DFT results

crystal	symmetry	case	functional	remark	result	experiment
CuMg₂InTe₄	I4̄2m, #121	-	r2SCAN+rVV10	-	mass density 4.82 g/cm3; E_hull (compound itself excluded from the hull) 23 meV atom⁻¹; cohesive energy (E_coh) 3.20 eV atom⁻¹	-
Co₄Al₃Si	P4/mmm, #123	-	DFT-r2SCAN	-	volume per atom 11 Å3/atom	-
corundum-type Mg₄Ta₂O₉	P3̄c1, #165	-	DFT-r2SCAN	-	hole polaron level depth (ε_pol − E_VBM) 2.25 eV; self-trapping energy of the hole polaron 0.861 eV	-
In₂Te₂Se	Cc, #9	-	r2SCAN+rVV10	-	total magnetic moment per atom 0.0 Bohr magnetons per atom	-
V₆CoSi	Pm3̄, #200	-	DFT-r2SCAN	-	K0 205 GPa	-
Rb₈Na₁₅AgSb₈Se₃₂	I4̄, #82	-	DFT-HSE06	-	enthalpy of formation -0.9 eV atom⁻¹	-
PbIn4Te7	Pmn21	-	DFT-HSE06	-	calculated direct gap Eg^dir 2.11 eV; calculated band gap with SOC 1.78 eV	-
CaHfSb₂	R3̄m, #166	-	DFT-PBEsol	-	calculated VBM–CBM gap 0.0 eV	-
Tb(CN2)F	Cmcm	-	DFT-HSE06	4f moments left out	total magnetic moment per atom 0.0 Bohr magnetons per atom	-
TlHoTe₂	R3̄m, #166	-	r2SCAN+rVV10	-	enthalpy of formation -1.2 eV atom⁻¹	-
CaAu4Sn12	Im-3	(100) surface	DFT-r2SCAN	-	surface formation energy 0.6 J/m2	-
Y₁₂Cu₅Sb	Immm, #71	(101) surface	DFT-r2SCAN	-	surface formation energy 1.0 J/m2	-
ZrMoN	P4/nmm, #129	(110) surface	DFT (LDA)	-	WF 4.0 eV	-
Th3Pd2Si4	C2/m	-	DFT-r2SCAN	-	total magnetic moment per atom 0.0 Bohr magnetons per atom	-
MgPd₂Cu	I4/mmm, #139	(116) surface	DFT-r2SCAN	-	WF 4.2 eV	-
Ag6HfF12	R-3	-	r2SCAN+rVV10	-	enthalpy of formation -2.0 eV atom⁻¹	-
Na₂Cu₂ThS₄	C2/m, #12	-	DFT-r2SCAN	-	mass density 4.70 g/cm3; E_hull (compound itself excluded from the hull) 28 meV atom⁻¹; cohesive energy (E_coh) 4.41 eV atom⁻¹	-
Cu2Al2Se3S	C2	interstitial N	r2SCAN, against HSE06's band edges	-	acceptor level above the VBM 1.45 eV; trap depth of the deepest defect level, relative to the nearest band edge 1.01 eV	-
scheelite-type YAsO₄	I4₁/a, #88	-	DFT-HSE06	-	volume per atom 12 Å3/atom	YAsO4 (I41/amd): volume = 12.40 Å³/atom (diffraction)
ZnBeSi2N4	Pc	-	the study of doping limits (r2SCAN, against HSE06's band edges)	-	p-type doping limit above the VBM 1.83 eV; n-type doping limit below the conduction band minimum 1.88 eV; max(n-type doping limit below CBM, p-type doping limit above VBM) 1.88 eV	-
Mo₃Se₄	R3̄, #148	(112̄3) surface	RPBE	-	WF 5.1 eV	-
Mo₅Te₂Se₆	Cmce, #64	-	r2SCAN+D4	-	enthalpy of formation -0.3 eV atom⁻¹	-
Fe₅SiB₂	I4/mcm, #140	(102) surface	DFT-r2SCAN	-	surface formation energy 2.4 J/m2	-
NaSCN	Pnma, #62	(111) surface	DFT-r2SCAN	-	surface formation energy 0.2 J/m2	-